DFT results

Formula, Space group, Case, Method, Remark, Result, observed
ilmenite cadmium metastannate, R-3, -, DFT (PBE), -, theoretical E_g^dir 1.298 eV, band gap 3.07 eV (ilmenite)
RuCuAl4, R-3m, "neutral Al vacancy (10-fold site), 24-atom cell, from the pure elements", DFT (r2SCAN), -, E_f 2.60 eV, -
Nb2O9Sr3Ta, P-3m1, -, r2SCAN+rVV10, -, "mean density of states in a window of roughly ±0.4 eV centred on E_F 0.228 states/eV per atom; E_mix (ref. SrTaO3 and SrNbO3, both Pm-3m) -8.388 meV per atom", -
ordered Al0.5Ga1.5O3, Cm, -, WC, -, "E_mix (ref. Ga2O3 and Al2O3, both C2/m) -6.539 meV per atom", -
wurtzite gallium arsenide (10-10), -, 13.8 Å thick film, DFT (PBE), doubtful: it includes the strain energy of another functional's geometry, E_surf 0.47 J/m^2, "GaAs (zinc-blende, F-43m): surface energy 0.86 J/m² ((110) face)"
ordered Ge0.875Si0.125, Cmm2, "neutral germanium vacancy (V_Ge) (site 3 of 5), simulation box of 32 atoms", DFT (PBEsol), -, mean outward relaxation of the nearest neighbours around the defect -0.353 Å; maximum atomic displacement in the host lattice 0.385 Å, -
LaNb2O8Y, C2, "titanium dopant on a niobium site (Ti_Nb) (site 2 of 2), 1/4 substitution", DFT (PBEsol), -, total magnetization of the cell 0.926 μB; largest single-site spin moment (m_max) 0.118 μB, -
FeNi (11-20), R-3m, 7.6 Å thick film, SevenNet-l3i5 (machine-learned potential), -, E_surf 1.86 J/m^2, -
Ag2AlGaTe4, I-4, -, DFT (r2SCAN), -, cell length a 6.364 Å; cell length c 12.12 Å, -
In2TeSe, -, sheet, HSE06@PBE, -, theoretical band gap E_g 2.01 eV, -
AlAs3Ga2InN, Cm, -, DFT (r2SCAN), -, "ρ_calc 5.227 g/cm3; average nearest-neighbor distance 2.213 Å; cell length a 14.18 Å; unit-cell edge length b 3.911 Å; cell length c 6.709 Å; ∠(a, c) of the conventional cell 117.3 degrees", -
lithium tetrafluoroaluminate (LiAlF4), P-43m, "(110)-oriented surface, 8.8 Å thick film", DFT (PBEsol), -, average nearest-neighbor distance 1.717 Å; film thickness measured between the outermost atomic centers 8.595 Å; smallest interatomic separation 1.663 Å, -
palladium (Pd), -, "(111)-oriented surface, 9.0 Å thick film", DFT (PBEsol), -, WF 5.44 eV, work function 5.55 eV ((111) face)
IrPd (11-20), R-3m, 9.5 Å thick film, DFT (PBEsol), -, E_surf 2.62 J/m^2, -
ε-molybdenum trioxide, -, "2D slab, 1 ML", DFT (r2SCAN), -, hole effective mass (harmonic mean over directions) 1.169 m_0, -
HfPtSSe3, P3m1, "P substituting for Se (site 1 of 3), 1 in 12", DFT (LDA), -, mean density of states in a window of roughly ±0.4 eV centred on E_F 0.220 states/eV per atom, -
InGa2P2As, Cm, -, SevenNet-l3i5 (machine-learned potential), -, heat of formation -0.34 eV atom⁻¹, -
wurtzite CdTe, P63mc, "(10-10) surface, 15.8 Å film", HSE06@PBE, -, E_vac − E_CBM 3.81 eV, "CdTe (zinc blende, F-43m): electron affinity 4.28 eV (300 K)"
alpha-quartz silica, -, "neutral lithium interstitial (Li_i), 27-atom supercell, O-rich conditions", MACE-MPA-0 (machine-learned potential), -, E_f -0.75 eV, -
Ba2Co3O6Sr, C2, -, DFT (LDA), -, "largest single-site spin moment (m_max) 2.135 μB; E_mix (ref. BaCoO2 and SrCoO2, both P3121) -1.051 meV per atom", -
MgSe3Zn2 (11-20), P3m1, 6.1 Å thick film, hybrid DFT (HSE06), -, E_vac − E_CBM 3.19 eV, -
AgMgY, P31m, -, r2SCAN+D3(BJ)-ATM, -, mean density of states in a window of roughly ±0.4 eV centred on E_F 0.798 states/eV per atom, -
GaSSb3Se3Te2, -, 2D slab, DFT (LDA), doubtful, E_vac − E_CBM 4.90 eV, -
O6Sr2TiZr, Fm-3m, -, SevenNet-0 (machine-learned potential), -, average volume per atom 13.5 Å³ per atom, -
Ga2CS, Cm, "Zn substituting for Ga (3-fold site), under +3.6% of biaxial strain in the (10-10) plane (on the ordered crystal's own axes), 1 in 16", BLYP+U, doubtful, total magnetization of the cell 0.297 μB; largest single-site spin moment (m_max) 0.041 μB, -
ordered BaSe0.5S1.5, P1, -, PET-MAD-S 1.6 (machine-learned potential), -, average volume per atom 30.8 Å³ per atom, -
In2NP (110), Pmc2_1, 10.0 Å thick film, DFT (PBEsol), -, average nearest-neighbor distance 2.209 Å; film thickness measured between the outermost atomic centers 8.686 Å; smallest interatomic separation 2.032 Å, -
Al4NiZn, I422, -, DFT (LDA), doubtful: it includes the strain energy of another functional's geometry, heat of formation -0.25 eV atom⁻¹, -
CuAu-ordered AlGaAs2, P-4m2, -, GFN1-xTB (tight binding), -, "shear modulus (VRH average) 28.65 GPa; VRH Young's modulus 74.56 GPa; E_mix (ref. AlAs and GaAs, both F-43m) -30.03 meV per atom; Poisson's ratio (Voigt–Reuss–Hill average) 0.301; aggregate compressional wave velocity V_P 4.736 km s⁻¹; isotropic aggregate V_S 2.525 km s⁻¹", -
ordered PtS0.5Se1.5, Pm, "2D slab, 2-layer-thick film", rev-vdW-DF2, doubtful, E_vac − E_VBM 5.05 eV, -
ordered Mg0.5Zn0.5Se (110), P4/mmm, 13.6 Å thick film, DFT (PBE), -, theoretical band gap E_g 0.00 eV, -
monoclinic indium monoselenide, C2/m, "2D slab, 2-layer-thick film", PBE+D3(BJ), -, E_vac − E_VBM 5.46 eV, -